Simulation summary

Ga2BaSiS6 (space group #1)
functional: HSE06
computed energy band gap: 3.90 eV
observed: Ga2BaSiS6 (alloy, R3): band gap 3.75 eV

PdCu2Te6 (space group #14)
functional: r2SCAN+rVV10
computed energy band gap: 0.00 eV

Zn12PbSi5O24 (space group #1)
functional: r2SCANh
computed energy band gap: 3.38 eV

Ag2SiO3 (silver metasilicate) (space group #19)
functional: evGW0
computed energy band gap: 2.63 eV